Computed values

crystal, symmetry, system, functional, remark, result, expt.
Ba3CaMg2, P4/mmm, "(110) surface, 9.0 Å film", PBEsol, -, WF 2.6 eV, -
BePbZn6S8, #8, "neutral S vacancy (site 2 of 8), supercell size: 32 atoms", r2SCAN, -, calculated largest eigenvalue gap in the neighborhood of the Fermi level 1.469 eV; calculated gap between the highest occupied and lowest unoccupied levels 1.469 eV, -
NaPd3Ge2, #74, "Pt substituting for Pd (site 2 of 2), 1 out of 18", PBEsol, -, D(E) averaged from about 0.4 eV below to about 0.4 eV above EF 0.261 states/eV per atom, -
Y5RuCu4, #123, "(110) surface, film thickness 7.2 Å", r2SCAN, -, WF 3.4 eV, -
yttrium digermanate (Y2Ge2O7), #12, -, PBEsol, -, K0 129 GPa, -
InGa4P3As2, #44, -, PET-MAD-S 1.6 (machine-learned potential), -, volume 22 A^3/atom, -
IrPdSi2, Pmc21, -, r2SCAN, -, volume 15 A^3/atom, -
Zn2SnSe4, #111, "neutral Zn vacancy, 28-atom cell, μi = μi(pure element)", MACE-MPA-0 (machine-learned potential), -, defect formation energy 2.6 eV, -
Cd3Pb5Sn2Se4Te6, #5, -, PET-OMAD-S (machine-learned potential), -, frequency of the highest optical mode at Γ in the computed cell 138.6 cm⁻¹, -
HfVS4, #164, "Ga substituting for vanadium, 1 out of 6", HSE06+D3(BJ), -, substitution energy 2.2 eV, -
calcium monophosphide (CaP), #189, "Sb substituting for P (site 2 of 2), 1 out of 36", DD-r2SCANH, -, calculated largest eigenvalue gap in the neighborhood of the Fermi level 1.273 eV; calculated gap between the highest occupied and lowest unoccupied levels 1.273 eV, -
ilmenite-type sodium manganese trichloride, -, -, HSE12s, -, largest local magnetic moment (spin contribution) 4.673 Bohr magnetons, -
Bi2SbTe, #166, "(10-10) surface, film thickness 8.0 Å", SOGGA, -, WF 4.3 eV, -
α-silver gallate, -, "Sb substituting for Ga, 1 out of 7", LAK, -, calculated largest eigenvalue gap in the neighborhood of the Fermi level 0.754 eV; calculated gap between the highest occupied and lowest unoccupied levels 0.000 eV, "undoped AgGaO2 (R-3m): optical gap = 2.4 eV (powder, optical onset)"
Li2BaCaP2, #164, -, HSE06, -, calculated largest eigenvalue gap in the neighborhood of the Fermi level 1.369 eV; calculated gap between the highest occupied and lowest unoccupied levels 1.369 eV, -
CaLaPt4Sn2, #187, "neutral Ca self-interstitial, 32-atom cell, μi = μi(pure element)", rMS-RPBEl, doubtful: it includes the strain energy of another functional's geometry, defect formation energy 0.8 eV, -